First-principles data

monoclinic Cu2SiS3 in Cc, +2.4% uniaxial strain along [001] by HSE06 -> computed minimum direct energy gap 2.314 eV, strain energy 3.264 meV atom⁻¹, uniaxial stress σ (positive in tension) 2.464 GPa [lab value: unstrained Cu2SiS3 (Cc): band gap = 2.56 eV (powder)]
AlBN2 in No. 115, +0.75% isotropic strain within the (110) plane by PET-MAD-S 1.6 (machine-learned potential) (remark: without LO-TO splitting) -> top zone-centre optical mode 952 cm-1